Simulation summary

crystal & space group & case & functional & remark & highest optical phonon frequency at Γ [cm-1] & measured \\
\hline
YPdAl5 & P4/mmm & - & rVV10 & without LO-TO splitting & 316 & - \\
CO2 & Cmce & at 1 GPa & LDA & without LO-TO splitting & 2396 & CO2 (alpha-CO2 (cubic), Pa-3): highest zone-centre phonon = 2344 cm⁻¹ (film, 65 K, infrared transmission spectroscopy) \\
rhombohedral Li2HCl & R-3m & +3% (0001) biaxial strain & WC & without LO-TO splitting & 727 & - \\
tetragonal Cs2RbFeF6 & I4/m & - & PET-OMat-S (machine-learned potential) & without LO-TO splitting & 449 & - \\